| Crystal | Space group | System | Method | Remark | Result | experiment |
|---|---|---|---|---|---|---|
| h-Al2Ti | - | +2% uniaxial strain along [010] | PBE | - | d_max from Ti to its first coordination shell 3.053 angstrom; strain averaged over the two transverse directions -0.427 % | - |
| orthorhombic ordered MoS1.5Se0.5 | Pmc21 | - | PBE+D3(BJ) | - | ΔEf -0.93 eV per atom | - |
| trigonal MoSSe | P3m1 | - | HSE06@PBE | - | calculated minimum vertical band gap 1.188 eV | - |
| tetragonal FeLi2Te2 | P-4m2 | spins ferromagnetic | PBEsol | - | density of states within about 0.4 eV of the Fermi energy 0.710 states/eV per atom; spin polarization around the Fermi energy -86.89 %; highest spin moment of any atom 3.312 Bohr magnetons | - |
| monoclinic BiSb3Se2Te4 | Pm | - | HSE06@PBE | - | calculated minimum vertical band gap 0.372 eV | - |
| trigonal ordered In0.5Ga0.5N | P3m1 | at 6 GPa | GW (G0W0@PBE) | - | calculated minimum vertical band gap 0.898 eV | In0.5Ga0.5N (alloy, wurtzite, P63mc): band gap = 1.75 eV (film, 295 K, optical absorption) |
| rhombohedral Cu3NbSSe3 | R3m | - | HSE06 | - | calculated bandgap energy 2.30 eV | - |
| orthorhombic ordered Ga0.5Al0.5P | Pmc21 | - | PBEsol | - | average electron effective mass 0.31 m₀ | - |
| tetragonal CoGa8Y2 | P4/mmm | - | MACE-MPA-0 (machine-learned potential) | - | average volume per atom 18.3 Å³ per atom | - |
| tetragonal CuKO | I4/mmm | - | PBEsol+U | doubtful | directional harmonic mean hole mass ⟨1/mh*⟩⁻¹ 3.260 m₀ | - |
| Au3Cd | Fm-3m | - | r²SCAN | - | density of states within about 0.2 eV of the Fermi energy 0.265 states/eV per atom; mean Fermi velocity ⟨vF⟩ 14.59 10⁵ m/s | - |
| orthorhombic stannous oxide | Pmn21 | - | LDA | - | lowest zone-center optical phonon frequency (negative if imaginary) 100.1 1/cm | - |
| cubic zinc telluride | - | - | PBE+D3(BJ) | - | average volume per atom 28.5 Å³ per atom | volume = 28.08 Å³/atom (diffraction) |
| MgPb2TeO6 | P4/mmm | P4/mmm order with 67% unlike pairs | PET-OMat-S (machine-learned potential) | - | total-energy difference E − E(ordered Fm-3m) 108.9 meV atom⁻¹ | - |
| rock-salt niobium(IV) carbide | Fm-3m | - | PW91 | - | bulk modulus B 301 GPa | bulk modulus = 296 GPa |
| rhombohedral Ga7N2P5 | R3m | +1% biaxial strain in the (0001) plane | LDA | - | E_strained − E_unstrained 2.229 meV atom⁻¹; ⟨σ∥⟩ (tension positive) 2.024 GPa | - |
| orthorhombic O6Sn2TiZr | Amm2 | +0.75% biaxial strain in the (001) plane | r²SCAN | - | average volume per atom 13.9 Å³ per atom | - |
| orthorhombic Ag4CsI6Rb | Amm2 | +2.4% uniaxial strain along [010] | PBEsol | doubtful | directional harmonic mean hole mass ⟨1/mh*⟩⁻¹ 0.878 m₀ | - |
| trigonal C2PbSi | P3m1 | - | PBE0 | - | calculated minimum vertical band gap 2.294 eV | - |
| orthorhombic ordered Mg0.75Zn0.25O | Cmmm | - | r²SCAN | doubtful: it includes the strain energy of another functional's geometry | total energy with respect to the R-3m structure -2.31 meV atom⁻¹ | - |
| Fe3CoPt3Ni5 | Pmmm | - | PET-OMat-S (machine-learned potential) | - | average volume per atom 12.1 Å³ per atom | - |
| trigonal MoSSe3W | P3m1 | -1.6% uniaxial strain along [11-20] | PBE+D3(BJ) | - | E_strained − E_unstrained 3.235 meV atom⁻¹; uniaxial stress (+ tensile, − compressive) -3.340 GPa | - |
| Ag3GaO3 | R32 | - | PBEsol | - | average volume per atom 14.4 Å³ per atom | - |
| rhombohedral AgCo | R-3m | at 9 GPa | PBE | - | cell length a 2.668 angstrom; cell length c 13.33 angstrom; ρ 10.11 g cm⁻³; mean nearest-neighbor separation 2.668 angstrom; minimum distance from Ag to its nearest neighbors 2.668 angstrom; d_max from Ag to its first coordination shell 2.704 angstrom | - |
| PbZrNAs | P3m1 | - | LDA | - | density of states within about 0.2 eV of the Fermi energy 0.423 states/eV per atom; mean Fermi velocity ⟨vF⟩ 6.801 10⁵ m/s | - |
| rhombohedral In2PbS2Te2 | R3m | - | LDA | - | ΔEf -0.22 eV per atom | - |
| hexagonal C3NbTa2 | P-6m2 | - | PET-OMAD-S (machine-learned potential) | - | ΔEf -0.26 eV per atom | - |
| Sc4InN5 | C2/m | -1% uniaxial strain along [100] | PET-OMat-S (machine-learned potential) | - | E_strained − E_unstrained 1.241 meV atom⁻¹; uniaxial stress (+ tensile, − compressive) -3.356 GPa | - |
| monoclinic AlCoNa2O4 | C2/m | -2.4% uniaxial strain along [001], other dimensions held | PBE | - | calculated minimum vertical band gap 1.373 eV | - |
| Cu2CaSnSe4 | I-42m | - | PBEsol | - | ΔEf -0.61 eV per atom | - |
| gallium(III) antimonide-I | - | - | LDA | - | average volume per atom 27.8 Å³ per atom | - |
| monoclinic ordered Ba0.25Ca0.75O | C2/m | -0.75% biaxial strain in the (010) plane | PET-OMat-S (machine-learned potential) | - | E_strained − E_unstrained 0.949 meV atom⁻¹; ⟨σ∥⟩ (tension positive) -1.267 GPa | - |